Simulation summary

| Formula | Space group | Case | Method | Remark | Result | observed |
|---|---|---|---|---|---|---|
| WIrO4 | Cmmm | -2.4% uniaxial strain along [010], other dimensions held | PET-OMat-S (machine-learned potential) | doubtful: it relaxed to a cell whose proportions differ from the given one's by over 8% | energy difference ΔE with respect to the unstrained lattice 9.996 meV/atom; applied uniaxial stress (σ > 0 for tension) -11.84 GPa | - |
| SnGeSeTe | P4/mmm | - | DFT (LDA) | - | Hill-averaged shear modulus GH 37.97 GPa; Hill-averaged Young's modulus 93.47 GPa; elastic constant C11 109.5 GPa; elastic constant C12 59.65 GPa; elastic constant C13 6.59 GPa; elastic constant C33 156.4 GPa | - |
| AuZn₂Sn₂ | Ccc2 | +1.5% uniaxial strain along [010] | DFT-PBE | - | volume per atom 22.1 Å^3/atom | - |
| Ba₂FeNbO₆ | Amm2 | - | SevenNet-0 (machine-learned potential) | - | lowest optical phonon frequency at Γ (imaginary shown as negative) 87.81 1/cm | - |
| Co₂P | Fm3̄m | on the lattice of Rh2P | DFT-PBE | - | ⟨dNN⟩ 2.400 angstrom; average distance from the Co site to its 4 nearest neighbors 2.400 angstrom | - |
| Nb₃MoSi₄ | Pm | - | DFT-r2SCAN | doubtful: it includes the strain energy of another functional's geometry | heat of formation -0.48 eV/atom | - |
| KBa₂V₃O₉ | P3̄m1 | - | PBE+U | - | cell parameter a 5.609 angstrom; lattice parameter c 6.806 angstrom | - |
| α-AlPO₄ | - | - | DFT (LDA) | doubtful | mh* (harmonic average over directions) 3.724 m_0 | - |
| ordered AlP₀.₈₇₅As₀.₁₂₅ | Cm | - | DFT-HSE06 | - | computed energy band gap 2.19 eV | - |
| Ti2CN | R-3m | - | DFT-PBE | - | volume per atom 9.9 Å^3/atom | - |
| Ba2BiTaO6 | R-3 | -3% biaxial strain in the (10-10) plane | CHGNet 0.3.0 (machine-learned potential) | - | energy difference ΔE with respect to the unstrained lattice 10.70 meV/atom; mean biaxial stress (tension positive) -3.937 GPa | - |
| InAl₆PAs₆ | Imm2 | - | WC | - | computed energy band gap 1.24 eV | - |
| KLiBi2O6 | R32 | - | DFT-PBEsol | - | heat of formation -1.17 eV/atom | - |
| Pt₂Si₃ | P6₃/mmc | +1.6% biaxial strain in the (0001) plane | RPBE | - | computed energy band gap 0.00 eV | - |
| Sr₂TiSnO₆ | P4/m | - | DFT-PBEsol | - | theoretical density 5.787 g/cm3; ⟨dNN⟩ 2.100 angstrom; cell parameter a 5.584 angstrom; lattice parameter c 4.029 angstrom; average distance from the Ti site to its 6 nearest neighbors 1.968 angstrom | - |
| Zn₂SbI | P3m1 | - | DFT (LDA) | doubtful | elastic constant C44 9.28 GPa; Poisson's ratio (Voigt–Reuss–Hill average) 0.341 | - |
| Ge7Sn | P3m1 | +3% biaxial strain in the (0001) plane, other dimensions held | DFT-PBEsol | - | energy difference ΔE with respect to the unstrained lattice 19.21 meV/atom; mean biaxial stress (tension positive) 4.073 GPa | - |
| Cr₃CoS₄Br₄ | - | 2D form, +2.4% uniaxial strain along a shortest lattice vector | PET-OMat-S (machine-learned potential) | - | energy difference ΔE with respect to the unstrained lattice 4.353 meV/atom; uniaxial membrane stress (negative in compression) 2.042 N/m | - |
| GaAlO₃ | R3̄c | on the lattice of InAlO3 | HSE06@PBE | - | computed energy band gap 3.67 eV | GaAlO3 (alloy, R-3c): band gap = 6.45 eV (film, XPS energy-loss onset) |
| MnFePd | I4mm | +2.4% shear strain between [001] and [100] | DFT-PBE | - | ⟨dNN⟩ 2.560 angstrom; shortest Pd–X distance (X in the first shell) 2.647 angstrom; longest center-to-vertex distance in the Pd coordination polyhedron 2.734 angstrom | - |
| Ga₂SeTe₂ | - | 2D form | AM05 | - | D(E) averaged from about 0.2 eV below to about 0.2 eV above EF 0.393 states/eV per atom | - |
| Ag₁₂Sn₃Sb | Pmm2 | - | MACE-MPA-0 (machine-learned potential) | - | volume per atom 19.6 Å^3/atom | - |
| Be₃Al | P6̄m2 | - | DFT-PBEsol | - | lowest optical phonon frequency at Γ (imaginary shown as negative) 131.6 1/cm | - |
| BaTm₂MnO₅ | I4/mcm | - | PBE+U | - | cell parameter a 6.520 angstrom; lattice parameter c 11.71 angstrom | - |
| α-SnS | Pnma | - | r²SCAN+rVV10 | - | Hill-averaged shear modulus GH 21.69 GPa; Hill-averaged Young's modulus 53.25 GPa | shear modulus = 23.11 GPa (polycrystal, 97% dense, ultrasonic speeds), Young's modulus = 39.6 GPa (ultrasonic pulse echo) |
| MgSc₂O₄ | I4/mmm | - | SevenNet-l3i5 (machine-learned potential) | without LO-TO splitting | highest Γ-point phonon frequency 871 1/cm | - |
| PtPd₃GeSi₃ | Pm | - | r²SCAN+rVV10 | - | heat of formation -0.53 eV/atom | - |
| Mg₃MnZn₂O₆ | P3m1 | P3m1 order with 12% unlike pairs | DFT-r2SCAN | - | net spin moment 0.42 μ_B/atom | - |
| ScTaInC | P-6m2 | - | PET-OMat-S (machine-learned potential) | - | elastic constant C44 61.90 GPa | - |
| cubic WO₃ | - | - | DFT (LDA) | - | theoretical density 7.221 g/cm3; ⟨dNN⟩ 1.882 angstrom | WO3 (P21/c): density = 7.16 g/cm³ |
| CoO₂ | - | 2D form, +3.2% uniaxial strain in its plane, at right angles to a shortest lattice vector | DFT-PBEsol | - | workfunction 7.58 eV | - |
| ScInN2 | R-3m | at 8 GPa | DFT-PBEsol | - | one-third of the trace of the high-frequency dielectric tensor 9.026; directionally averaged long-wavelength refractive index 3.004; extraordinary minus ordinary refractive index -0.087 | - |